DFT results

Ag2RhO2F (P-3m1)
functional: PBEsol
energy of formation: -0.57 eV/atom

Y2ZnAl (P4/mmm)
functional: LDA
remark: doubtful: it includes the strain energy of another functional's geometry
energy of formation: -0.40 eV/atom

AlB3N4 (P-4m2)
functional: PET-OMAD-S (machine-learned potential)
volume: 6.9 Å³/atom

CaClI (C2/m)
functional: r2SCAN+D3(BJ)
remark: doubtful
hole mass (harmonic mean over directions): 1.270 m_e

NbW2Mo9 (Immm)
functional: r2SCAN-L
remark: doubtful: it includes the strain energy of another functional's geometry
energy of mixing from NbMo3 and WMo3 in the Immm structure: -4.387 meV/atom

PtPd2Cu (P4/mmm)
functional: PBEsol+SOC
density of states within about 0.2 eV of the Fermi level: 0.990 states/eV per atom
mean Fermi velocity: 3.588 10⁵ m/s

LaScGa2 (P4/mmm), +0.5% strain applied along the [001] axis
functional: r2SCAN
density of states within about 0.2 eV of the Fermi level: 0.558 states/eV per atom
mean Fermi velocity: 4.111 10⁵ m/s
energy relative to the unstrained cell: 0.100 meV/atom
uniaxial stress, positive in tension: 0.443 GPa

CaPbF4 (P4/mmm)
functional: PET-MAD-S 1.6 (machine-learned potential)
highest zone-centre vibration of the computed cell: 359.5 cm⁻¹
energy of mixing from CaF2 and PbF2 in the Fm-3m structure: 21.13 meV/atom

scheelite ScVO4, +1.5% (001) biaxial strain
functional: GW (G0W0@r2SCAN)
calculated band gap: 4.04 eV
lab value: unstrained ScVO4 (I41/amd): optical gap = 3.49 eV (77 K, lowest band of the luminescence excitation spectrum)

CrTiCoSi (F-43m), with the lattice vectors of CrMnCoSi
functional: SevenNet-0 (machine-learned potential)
lowest optical phonon at the zone centre (negative if imaginary): 147.5 cm⁻¹

ordered In0.5Ga0.5P0.5Sb0.5 (Pmm2)
functional: SCAN0
calculated smallest direct gap: 1.386 eV

MgCuAl (P-62m)
functional: PBEsol
bulk modulus: 82 GPa

In2Te5 (I4/m), -3% (001) biaxial strain
functional: HSE12s
calculated band gap: 1.39 eV

MgSn3S2Se2 (R3m)
functional: MACE-MPA-0 (machine-learned potential)
remark: without LO-TO splitting
top optical phonon: 250 cm-1

Ti2PtS4Se2 (C2/m)
functional: rVV10
lowest optical phonon at the zone centre (negative if imaginary): -70.41 cm⁻¹

In2Ga3P3S3 (Pmm2)
functional: PBEsol
transverse speed of sound in a polycrystal: 2.408 km/s
elastic Debye temperature: 281.7 K

La3Zn2Sn2 (Immm)
functional: PBEsol
energy of formation: -0.63 eV/atom

MoPt (Pmma)
functional: HSE06
remark: without LO-TO splitting
top optical phonon: 230 cm-1

LaPtAs (P63/mmc)
functional: mBEEF
energy of formation: -1.48 eV/atom

ordered In0.25Al0.75As0.5P0.5 (P3m1)
functional: PET-OMat-S (machine-learned potential)
lowest optical phonon at the zone centre (negative if imaginary): 51.05 cm⁻¹

In5AlAs6 (P3m1)
functional: HISS
calculated smallest direct gap: 1.138 eV

CrCo5 (P-62m), with the lattice vectors of CrIr5
functional: PBEsol
remark: doubtful
density of states within about 0.2 eV of the Fermi level: 1.189 states/eV per atom
spin polarisation near the Fermi level: -56.91 %
largest spin moment on one atom: 3.161 μB

HgMoO4 (C2/c), +1.6% strain applied along the [100] axis
functional: HSE06
calculated band gap: 3.43 eV

RuNi (R-3m)
functional: HISS
density of states within about 0.2 eV of the Fermi level: 0.631 states/eV per atom
mean Fermi velocity: 7.101 10⁵ m/s